Q: What does DFT (r2SCAN) give for orthorhombic AlBa2Si in Amm2?
A: The atomic volume is 34.9 A^3/atom.

Task: estimate the DFT-PBEsol result for orthorhombic C4Si3Ti in Amm2 (uniaxial strain ∥ [010]: +0.75%).
Answer: atomic volume 11.0 A^3/atom

Task: estimate the rSCAN result for IrRhCdIn in F-43m.
Answer: atomic volume 16.5 A^3/atom

Q: What does DFT (r2SCAN) give for CdMg4S4Se in I-4m2?
A: The atomic volume is 23.9 A^3/atom.

Q: What does DFT-PBEsol give for tetragonal GeLi2PbSe4 in I-42m?
A: The atomic volume is 23.1 A^3/atom.

Task: estimate the SCAN result for A15 PdV3.
Answer: atomic volume 13.4 A^3/atom
Measurements on it find a volume of 14.07 Å³/atom (diffraction).

Q: What does rMS-RPBEl give for orthorhombic Ge4SiSn in Imm2 (external pressure of 3 GPa)?
A: The atomic volume is 23.6 A^3/atom.

Q: What does AM05 give for MgTiCuZn in F-43m (+1% biaxial strain in the (110) plane)?
A: The atomic volume is 15.1 A^3/atom.

Task: estimate the r2SCAN+SOC result for tetragonal Cl4Rb3Tl in I4/mmm (+3% (100) biaxial strain).
Answer: atomic volume 37.1 A^3/atom

Task: estimate the DFT (r2SCAN) result for tetragonal LaSc4 in I4/m.
Answer: atomic volume 27.1 A^3/atom

Q: What does PET-OMat-S (machine-learned potential) give for hexagonal Ti2Zn in P-62m?
A: The atomic volume is 16.3 A^3/atom.

Task: estimate the DFT (LDA) result for zincblende aluminum phosphide in F-43m (uniaxial strain ∥ [111]: +2.4%).
Answer: atomic volume 20.3 A^3/atom